Computed values

hexagonal LaBr3, +1.2% equibiaxial strain in (0001) by DFT-PBEsol (remark: without LO-TO splitting) => top zone-centre optical mode 154 cm⁻¹
NaSnP [P63mc] by PET-MAD-S 1.6 (machine-learned potential) (remark: without LO-TO splitting) => top zone-centre optical mode 330 cm⁻¹
zincblende CuBr, -1% uniaxial deformation along [111] by PBE+D3(BJ) (remark: without LO-TO splitting) => top zone-centre optical mode 155 cm⁻¹ [lab value: unstrained CuBr (F-43m): highest zone-centre phonon = 138 cm⁻¹ (single crystal, 80 K, Raman)]
Hg2 S1 Se1 [Amm2] by DFT (LDA) (remark: without LO-TO splitting) => top zone-centre optical mode 212 cm⁻¹
MoW [Cmmm] by PET-MAD-S 1.6 (machine-learned potential) (remark: without LO-TO splitting) => top zone-centre optical mode 219 cm⁻¹
Al1 As3 Ga1 In1 [Imm2] by PET-OMAD-S (machine-learned potential) (remark: without LO-TO splitting) => top zone-centre optical mode 352 cm⁻¹
CdHgS2 [P3m1], -2.4% biaxial strain in the (10-10) plane by Stillinger-Weber (force field) (remark: without LO-TO splitting) => top zone-centre optical mode 380 cm⁻¹
Ge3Si [R3m] by Tersoff (force field) (remark: without LO-TO splitting) => top zone-centre optical mode 427 cm⁻¹
Se3 Te1 [P4/mmm], -0.8% uniaxial deformation along [001] by DFT-r2SCAN (remark: without LO-TO splitting) => top zone-centre optical mode 159 cm⁻¹
Ga2 N1 P1 [P3m1] by PET-OMat-S (machine-learned potential) (remark: without LO-TO splitting) => top zone-centre optical mode 532 cm⁻¹
tetragonal PbTiO3 [P4mm], -1.6% uniaxial strain along [110] by DFT-r2SCAN (remark: without LO-TO splitting) => top zone-centre optical mode 737 cm⁻¹ [lab value: unstrained PbTiO3 (tetragonal perovskite, P4mm): highest zone-centre phonon = 626.8 cm⁻¹ (ceramic, 300 K, unpolarised Raman)]
HfZr3O8 [P-42m], +2% biaxial strain in the (001) plane by DFT-PBEsol (remark: without LO-TO splitting) => top zone-centre optical mode 678 cm⁻¹
Al2 C1 Te1 [R3m], strained +4.5% in shear between [1-100] and [0001] by PET-OMat-S (machine-learned potential) (remark: without LO-TO splitting) => top zone-centre optical mode 675 cm⁻¹
Ga1 In6 Se1 Te6 [R3m] by PET-MAD-S 1.6 (machine-learned potential) (remark: without LO-TO splitting) => top zone-centre optical mode 128 cm⁻¹
Ge1 Ti1 [F-43m] by DFT-PBE (remark: without LO-TO splitting) => top zone-centre optical mode 243 cm⁻¹
Mo1 N2 Ti1 [P6_3/mmc] by DFT-r2SCAN (remark: without LO-TO splitting) => top zone-centre optical mode 597 cm⁻¹